DFT results

Q: What does GW (G0W0 from PBE) give for InBN2 in P3m1?
A: The theoretical band gap is 1.56 eV.

Q: What does PBE give for YAl$_{2}$Ge$_{2}$ in #164?
A: The volume is 21.0 Å3/atom.
As measured, it has a volume of 20.52 Å³/atom (diffraction).

Q: What does PBE give for cubic PbTiO$_{3}$?
A: The volume is 12.6 Å3/atom.
In the lab, PbTiO3 (P4mm) shows a volume of 12.63 Å³/atom (diffraction).

Q: What does rSCAN give for TiIrCo$_{2}$ in #123 (+1% biaxial strain in the (110) plane, other dimensions held)?
A: The DOS within ~0.2 eV of E$_{F}$ is 0.994 states/eV per atom and the mean Fermi speed is 3.116 10⁵ m/s.

Task: estimate the PBEsol result for NaCoCl$_{3}$ in #63 (-0.8% biaxial strain in the (001) plane).
Answer: magnetic moment per atom 0.60 Bohr magnetons per atom

Task: estimate the PBE result for MnPd in #12 (remark: not the ground state).
Answer: volume 15.3 Å3/atom
In the lab, MnPd (P4/mmm) shows a volume of 14.84 Å³/atom (diffraction).

Q: What does PBE give for Na$_{2}$AgBi$_{3}$S$_{6}$ in #12 (+1% biaxial strain in the (001) plane) (remark: doubtful)?
A: The harmonic mean of the directional hole effective masses is 0.513 m₀.

Task: estimate the PBE+D3(BJ) result for Pt$_{4}$S$_{4}$Se$_{3}$Te in #156.
Answer: E$_{form}$ 0.04 eV/atom